First-principles data

DFT-PBEsol predicts that lanthanum stannate pyrochlore (-3% biaxial strain in the (001) plane) has a cell volume per atom of 13.5 Å^3/atom.
HSE03 predicts that AgDyO2 (space group No. 141) has a net spin moment of 1.25 Bohr magnetons per atom.
WC predicts that CuSbOSe (space group No. 160) (remark: doubtful) has an average electron effective mass of 0.53 m_e.
DFT-PBE predicts that TiMoPt2Ni2 (space group No. 12) (-1% biaxial strain in the (001) plane) has a maximum first-shell bond length around titanium of 2.841 Å and a relative change in the (001) interplanar spacing of 1.119 %.
vdW-DF gives wurtzite MgO (space group P63mc) (-3% biaxial strain in the (11-20) plane) a theoretical energy gap of 3.51 eV. As measured, unstrained MgO (Fm-3m) has a band gap of 7.6 eV.
DFT-PBE predicts that Pd2Ge (space group No. 194) has a density of electronic states g(E) within roughly 0.2 eV on either side of the Fermi level of 0.577 states/eV per atom.
DFT (LDA) gives ordered YIn0.5Al0.5N2 (space group No. 10) (remark: doubtful) an average electron effective mass of 0.41 m_e.
PET-OMat-S (machine-learned potential) gives CoCuSnBi (space group P3m1) a cell volume per atom of 19.2 Å^3/atom.
DFT-PBE predicts that Li6MnCl8 (space group Fm-3m) (remark: doubtful) has an orientationally averaged effective hole mass (harmonic average) of 2.198 m_e.
DFT-r2SCAN gives ordered InTe0.5Se0.25S0.25 (space group No. 156) (+1.5% biaxial strain in the (0001) plane, other dimensions held) an orientationally averaged effective hole mass (harmonic average) of 0.148 m_e.
DFT-r2SCAN gives ordered SrHf0.5Zr0.5O3 (space group No. 87) (-0.8% biaxial strain in the (001) plane) a total energy per atom referenced to zero strain of 1.701 meV atom⁻¹ and an avg. in-plane stress (+ = tension) of -2.500 GPa.
vdW-DF-cx predicts that Mg2HgSn2S5 (space group I4/mmm) has a formation energy per atom of -0.96 eV per atom.
DFT-PBE gives Ca5As3H (space group P63/mcm) (-2% biaxial strain in the (0001) plane) (remark: doubtful) an average electron effective mass of 0.78 m_e.
DFT-PBEsol predicts that ZrVH4 (space group No. 12) (on the lattice of ZrTiH4) has a net spin moment of 0.16 Bohr magnetons per atom.
DFT-HSE06 predicts that cadmoselite (cadmium(II) selenide) has a theoretical minimum vertical band gap of 1.310 eV. Measurements on it find a band gap of 1.8 eV (295 K).
DFT-r2SCAN gives lithium metatantalate (LiTaO3) (space group No. 63) a formation energy per atom of -2.75 eV per atom. When LiTaO3 (rhombohedral, R3c) is measured, the formation enthalpy is -1416 kJ/mol (powder, 298 K, oxide melt solution calorimetry with thermochemical cycle).
DFT-PBEsol gives Cd4HgS5 (space group Imm2) (+1% biaxial strain in the (001) plane) (remark: without LO-TO splitting) a maximum zone-center phonon frequency (no LO-TO splitting) of 289 cm⁻¹.
DFT-PBEsol predicts that ordered In0.8Ga0.2P0.2As0.8 (space group No. 107) has a cell volume per atom of 21.8 Å^3/atom.
DFT (LDA) predicts that ordered HfSTe0.5Se0.5 (space group No. 156) has a theoretical energy gap of 0.00 eV.
PET-OMAD-S+D3(BJ) (machine-learned potential) gives ordered CuAlS1.5Se0.5 (space group No. 5) a frequency of the lowest Γ-point optical mode (negative values denote imaginary frequencies) of 61.52 cm⁻¹.
DFT-PBEsol gives PtPdSi2 (space group No. 31) (+2.4% biaxial strain in the (100) plane) a theoretical energy gap of 0.00 eV.
DFT-PBE gives CoNi6Cu (space group No. 123) (-1.6% uniaxial strain along [001]) a net spin moment of 0.65 Bohr magnetons per atom.
r2SCAN+D4 gives ordered LiCl0.8Br0.2 (space group No. 166) an average electron effective mass of 0.49 m_e.
r2SCAN+D3(BJ) gives TiPt3SSe7 (space group No. 6) (at 2 GPa) a density of electronic states g(E) within roughly 0.4 eV on either side of the Fermi level of 0.197 states/eV per atom.